First-principles data

PBEsol gives Au₈Al [I4/mmm, tetragonal] a wavenumber of the lowest-lying optical phonon at the Brillouin zone centre (negative if imaginary) of 49.18 cm-1.
In experiments on VPt3 (phase not stated), the ordered moment is 1 μB (for V, 1.7 K, atomically ordered). MN15-L predicts that VPt3 [Pm-3m] has an average DOS within approximately ±0.2 eV of the Fermi level of 1.010 states/eV per atom, an avg. Fermi velocity v_F of 2.939 10⁵ m/s, a near-E_F spin polarization of 68.25 % and a largest on-site spin moment of 2.048 μB.
r2SCAN+rVV10 gives Zr₄PtNi [P4/mmm, tetragonal] a cell volume per atom of 19 Å^3/atom.
LDA predicts that YMn2Al2C [P4/mmm] has an average DOS within approximately ±0.4 eV of the Fermi level of 0.598 states/eV per atom, a near-E_F spin polarization of -9.32 % and a largest on-site spin moment of 0.875 μB.
PBEsol gives HfTiSi₂S₈ [I-4m2, tetragonal] (-2.25% uniaxial strain along [100]) a wavenumber of the lowest-lying optical phonon at the Brillouin zone centre (negative if imaginary) of -64.56 cm-1.
HSE06 gives HfFeIrAl [F-43m] an enthalpy of formation of -0.7 eV per atom.
PBEsol predicts that Rb2KAt3 [P-3m1] has a wavenumber of the lowest-lying optical phonon at the Brillouin zone centre (negative if imaginary) of 31.25 cm-1, an average high-frequency dielectric constant of 3.229, a direction-averaged n(0) of 1.797 and an optical anisotropy Δn (n_e − n_o) of 0.002.
Stillinger-Weber (force field) gives Zn₄S₂SeTe [I-42m, tetragonal] (remark: without LO-TO splitting) a highest-frequency Γ mode without LO–TO splitting of 430 cm-1.
r2SCAN gives Ti₂AgB₂ [Cmmm, orthorhombic] a density ρ of 6.290 g/cc, an average nearest-neighbor distance of 2.130 Å, a cell length a of 3.028 Å, a length of lattice vector b of 11.89 Å, a lattice parameter c of 3.302 Å and an avg. NN distance at the Ag site (2 neighbors) of 2.548 Å.
WC predicts that Rb₂AuH₅ [I4mm, tetragonal] (+1.2% biaxial strain in the (001) plane) has a cell volume per atom of 19 Å^3/atom.
MACE-MPA-0 (machine-learned potential) predicts that ThCr2Si2-type SrCo₂Si₂ [I4/mmm, tetragonal] (-0.5% biaxial strain in the (001) plane) has a cell volume per atom of 17 Å^3/atom.
In experiments on unstrained ZrC (Fm-3m), the volume is 12.98 Å³/atom (298 K, diffraction). LDA predicts that rock-salt ZrC [Fm-3m] (-3% biaxial strain in the (110) plane) has a cell volume per atom of 12 Å^3/atom.
Measurements on CaV2O5 (Pmmn) find a highest zone-centre phonon of 956 cm⁻¹ (unpolarized infrared reflectivity). PBEsol predicts that CaV₂O₅ [Pmmn, orthorhombic] (remark: without LO-TO splitting) has a highest-frequency Γ mode without LO–TO splitting of 915 cm-1.
r2SCAN predicts that Rb2NaTcO4 [I-4] (remark: doubtful) has a static ε_r of 8.
SevenNet-l3i5 (machine-learned potential) gives Fe₃Sn₂Pb [Amm2, orthorhombic] a highest zone-center phonon frequency of the computed cell of 227.2 cm-1 and a ΔE_mix vs. P6/mmm FeSn and P6/mmm FePb of -5.788 meV per atom.
PBEsol predicts that LaIrSb [I41md] has an enthalpy of formation of -0.8 eV per atom.
MACE-MPA-0 (machine-learned potential) predicts that Mg₂Cd₄S₅Se [Pmm2, orthorhombic] has a K_0 of 70 GPa.
WC predicts that HfSn₃O₈ [P-4m2, tetragonal] (-1.5% uniaxial strain along [001]) has a calculated smallest direct gap of 2.508 eV.
In the lab, unstrained Al0.5In0.5Sb (alloy, F-43m) shows a hole mobility of 80 cm²/(V s) (298 K). PBEsol on HSE06 bands+SOC gives InAlSb₂ [P-4m2, tetragonal] (-1% biaxial strain in the (001) plane) a directionally averaged electron mobility at room temperature of 4460 cm² V⁻¹ s⁻¹, an average electron mobility in the strained plane at room temperature of 4395 cm² V⁻¹ s⁻¹, a μ_e at room temperature (⊥ strained plane) of 4589 cm² V⁻¹ s⁻¹, a Tr(μ_h)/3 at room temperature of 966.2 cm² V⁻¹ s⁻¹, a 300 K average hole mobility in the plane of the applied strain of 1098 cm² V⁻¹ s⁻¹ and a hole mobility μ_h normal to the plane of strain at room temperature of 702.1 cm² V⁻¹ s⁻¹.
LDA predicts that Zr3GaN [Cmcm] (remark: doubtful: it includes the strain energy of another functional's geometry) has an enthalpy of formation of -1.3 eV per atom.
PBEsol predicts that NaAsS₂ [C2/c, monoclinic] has a K_0 of 26 GPa.
N12 predicts that Cu₂ZnSnS₄ [I-42m, tetragonal] (+2.25% uniaxial strain along [100], other dimensions held) has a wavenumber of the lowest-lying optical phonon at the Brillouin zone centre (negative if imaginary) of 76.67 cm-1.
rVV10 predicts that TiPtS3Te [P3m1] (on the lattice of ZrPtS3Te) has a calculated VBM–CBM gap of 0.0 eV.
HSE06 gives SrHN [I4mm, tetragonal] a calculated smallest direct gap of 3.045 eV.
LDA gives CsBe₄P₃ [P4/mmm, tetragonal] (at 8 GPa) a cell volume per atom of 14 Å^3/atom.
r2SCAN+D3(BJ)-ATM gives CsRb₄ICl₄ [Imm2, orthorhombic] an enthalpy of formation of -2.2 eV per atom.
rVV10 predicts that Sb4Se3 [R-3m] (-1% uniaxial strain along [1-100]) has a cell volume per atom of 30 Å^3/atom.
WC predicts that EuPd₂Pt₂Ag [Imm2, orthorhombic] has a net magnetic moment μ of 1.1 μB per atom.
MACE-MPA-0 (machine-learned potential) predicts that SiGe₃ [R3m, rhombohedral] (+3% biaxial strain in the (0001) plane) (remark: without LO-TO splitting) has a highest-frequency Γ mode without LO–TO splitting of 328 cm-1.
PBEsol predicts that RuPt [I4₁/amd, tetragonal] has a basal-plane ρλ of 4.863 10⁻¹⁶ Ω m² and a ρλ product along [001] of 9.011 10⁻¹⁶ Ω m².
r2SCAN gives zinc-blende CdS [F-43m, cubic] a highest zone-center phonon frequency of the computed cell of 286.3 cm-1.
optPBE-vdW gives CdAs₂ [P-3m1, trigonal] an average DOS within approximately ±0.4 eV of the Fermi level of 0.326 states/eV per atom.